compound  space group  case  theory  average volume per atom [Å3/atom]  measured
Ag5F4I  I4/m, tetragonal  (001) biaxial strain, ε = +2.25%  PET-MAD-S 1.6 (machine-learned potential)  18  -
Sn3Si3C4Ge2  P3m1, trigonal  under 4 GPa pressure  r2SCAN+rVV10  16  -
HfMnCu2S4  Fmm2, orthorhombic  -  HISS  21  -
C8H4As2  P21/c  at 4.5 GPa  HSE06+D3(BJ)  11  -
Cu7Sb  Fm-3m, cubic  -  r2SCAN-L  13  -
In7GaTe3Se5  P3m1  -  PET-MAD-S 1.6+D3(BJ) (machine-learned potential)  31  -
IrCo3Ti4P4  P-43m, cubic  -  HSE06  14  -
Sn2CoZr4Hf2  Amm2, orthorhombic  -  HISS  21  -
6H-Ta2Ba4O9  P6_3/m, hexagonal  -  optPBE-vdW  18  volume 17.83 Å³/atom (diffraction)
Cu4Ag3  I4/mmm, tetragonal  -  r2SCAN  14  -
Ti5Si  Cmmm, orthorhombic  -  MACE-MPA-0 (machine-learned potential)  16  -
hexagonal Ta2N  P-31m, trigonal  (0001) biaxial strain, ε = -1.5%  HSE06  13  -
ZnCd2SSe2  Cmc2_1, orthorhombic  -  HSE06  26  -
ikunolite (Bi4S3)  -  -  rev-vdW-DF2  28  volume 27.83 Å³/atom (diffraction)
TiHfGe2O8  I-4, tetragonal  (001) biaxial strain, ε = -0.8%  WC  10  -
Al3B4N6As  R3m, rhombohedral  (0001) biaxial strain, ε = +1.6%  PBEsol  9  -